Computed values

According to PBE, Ta6Mg3O11 (P-3m1) has a heat of formation of -2.43 eV per atom.
According to PBEsol, NaLi5C3O9 (P1) (compare: mixture) has a PBEsol band gap of 4.67 eV.
At the r²SCAN level, IrLuBa2O6 (Fm-3m) shows a heat of formation of -2.63 eV per atom.
According to r2SCAN+rVV10, Nd4Sb3 (I-43d) has a modulus of rigidity (G) of 33 GPa and a Young's modulus of 85 GPa.
At the HSE06 level, ZnSr2PN (P6_3/mmc) shows a calculated band-gap energy of 1.73 eV.
At the PBE level, Nb2ZrB6 (P6/mmm) shows a modulus of rigidity (G) of 213 GPa and a Young's modulus of 507 GPa.
According to HSE06, InSiSe3 (R-3) has a calculated band-gap energy of 1.68 eV.
At the r2SCAN+rVV10 level, wilkmanite (trinickel tetraselenide) shows a calculated band-gap energy of 0.00 eV. Experiment gives Ni3Se4 (C2/m) a band gap of 0 eV (metallic, no gap).